DFT results

Compound	Space group	measured	Functional	Result
Ba24CuMo7O48 (barium copper molybdenum oxide)	P1, triclinic	-	HSE	calculated band-gap energy 1.68 eV
α-titanium(10-13) surface	P63/mmc, hexagonal	Ti (P63/mmc): work function 4.33 eV	r2SCAN+rVV10	work function Φ 3.60 eV